{"compound": "Nb3MoSe8", "space_group": "Pmm2", "method": "LDA", "remark": "doubtful", "DOS near E_F (about ±0.4 eV) [states/eV per atom]": 0.627}
{"compound": "W4Ag3", "space_group": "#42", "method": "r2SCAN", "DOS near E_F (about ±0.2 eV) [states/eV per atom]": 0.554}
{"compound": "Y3Ru", "space_group": "#62", "system": "biaxial ε_∥ = -2%, (001) plane", "method": "PBEsol", "a-axis lattice constant [Å]": 7.084, "unit cell dimension b [Å]": 8.888, "c [Å]": 6.372, "density ρ [g/cm3]": 6.088, "mean nearest-neighbour (NN) spacing [Å]": 2.724, "shortest Y–X distance (X in the first shell) [Å]": 2.664, "expt.": "Y3Ru (Pnma): a = 7.325, b = 9.256, c = 6.337 Å (single crystal, single-crystal X-ray diffraction, on the paper's own axes)"}
{"compound": "LaPdAl3", "space_group": "#107", "method": "PBE", "E_f [eV per atom]": -0.7}
{"compound": "γ-titanium monohydride", "space_group": "#131", "system": "biaxial ε_∥ = -1.2%, (001) plane", "method": "PBEsol", "volume [A^3/atom]": 10}
{"compound": "TaNbC2", "space_group": "#12", "system": "C2/m ordering", "method": "PBEsol", "E_f [eV per atom]": -0.7}
{"compound": "CuSn3O4", "space_group": "#99", "method": "rev-vdW-DF2", "density ρ [g/cm3]": 5.999, "mean nearest-neighbour (NN) spacing [Å]": 2.136, "a-axis lattice constant [Å]": 3.844, "c [Å]": 9.059, "average distance from the Cu site to its 4 nearest neighbors [Å]": 1.955}
{"compound": "indium metal", "space_group": "#194", "method": "PBE", "remark": "without LO-TO splitting", "maximum zone-center phonon frequency (no LO-TO splitting) [cm-1]": 106}
{"compound": "GaPt7", "space_group": "#225", "method": "GFN1-xTB (tight binding)", "longitudinal wave velocity of the polycrystalline aggregate [km s⁻¹]": 3.266, "polycrystalline transverse sound velocity [km s⁻¹]": 0.602, "Debye temperature from elastic constants [K]": 80.46}
{"compound": "MnFe2Co2Ni7", "space_group": "#47", "system": "biaxial ε_∥ = -1%, (001) plane", "method": "PBE", "DOS near E_F (about ±0.4 eV) [states/eV per atom]": 0.881, "electron spin polarization in an energy window around E_F [%]": -36.20, "maximum site-projected spin moment [μB]": 3.175, "E_strain [meV per atom]": 1.657, "average in-plane normal stress (+ tensile, − compressive) [GPa]": -2.385}
{"compound": "TiO2", "space_group": "P3121", "system": "+0.5% uniaxial strain along [11-20]", "method": "PBE", "m_e* [m_e]": 1.19, "expt.": "unstrained TiO2 (anatase, I41/amd): electron mass = 1 m_e (smallest effective mass, slightly oxygen-deficient)"}
{"compound": "W2VSi3", "space_group": "Cm", "method": "r2SCAN", "E_f [eV per atom]": -0.2}
{"compound": "LaLuTa2O8", "space_group": "#5", "system": "-3.6% biaxial strain in (100), no Poisson relaxation", "method": "PBEsol", "mean nearest-neighbour (NN) spacing [Å]": 1.956, "shortest O–X distance (X in the first shell) [Å]": 1.855, "longest O–neighbour distance in the first coordination sphere [Å]": 1.943}
{"compound": "Na3ClI2", "space_group": "#164", "system": "biaxial ε_∥ = +1.5%, (0001) plane", "method": "PBE", "static dielectric constant κ": 9}
{"compound": "Hf3Zr2N5", "space_group": "#166", "method": "PET-MAD-S 1.6 (machine-learned potential)", "lowest zone-centre optic mode frequency (negative when imaginary) [cm-1]": 81.09}
{"compound": "SnAsSe3", "system": "two-dimensional (2D) nanosheet, +4.8% in-plane uniaxial strain perpendicular to the shortest lattice vector, other dimensions fixed", "method": "r2SCAN", "ionization potential [eV]": 5.5}
{"compound": "lithium monosilicide", "space_group": "#71", "method": "CHGNet 0.3.0 (machine-learned potential)", "volume [A^3/atom]": 20, "expt.": "LiSi (I41/a): volume = 15.70 Å³/atom (293 K, diffraction)"}
{"compound": "SiGe", "space_group": "#156", "method": "LAK", "calculated band-gap energy [eV]": 1.0, "expt.": "Si0.5Ge0.5 (alloy, amorphous): optical gap = 1.45 eV (film, hydrogenated a-Si,Ge:H, about 50 at.% Ge, glow discharge, Tauc plot)"}
{"compound": "Zn4SSeTe2", "space_group": "#111", "method": "LDA", "volume [A^3/atom]": 23}
{"compound": "AgGaOSe", "space_group": "#25", "method": "PBE+D3(BJ)", "volume [A^3/atom]": 19}
{"compound": "VMoCl6", "space_group": "P-31m", "system": "-1% biaxial strain in the (10-10) plane", "method": "rVV10", "c [Å]": 5.782, "density ρ [g/cm3]": 3.213, "mean nearest-neighbour (NN) spacing [Å]": 2.405, "shortest V–X distance (X in the first shell) [Å]": 2.398, "longest V–neighbour distance in the first coordination sphere [Å]": 2.402, "strain perpendicular to the (10-10) plane [%]": 0.534}
{"compound": "rock salt indium(III) nitride", "system": "initial structure: rock salt", "method": "PBE+D3", "DOS near E_F (about ±0.4 eV) [states/eV per atom]": 0.043}
{"compound": "spinel FeCr2S4", "space_group": "Fd-3m", "system": "at 2 GPa", "method": "r2SCAN", "DOS near E_F (about ±0.4 eV) [states/eV per atom]": 0.370, "electron spin polarization in an energy window around E_F [%]": 98.13, "maximum site-projected spin moment [μB]": 3.283, "expt.": "FeCr2S4 (Fd-3m) at ambient pressure: ordered moment = 3.69 μB (for Fe, 4 K, neutron powder diffraction)"}
{"compound": "ScAl3O6", "space_group": "#8", "system": "biaxial ε_∥ = -0.5%, (100) plane", "method": "PBE", "remark": "doubtful", "m_e* [m_e]": 1.75}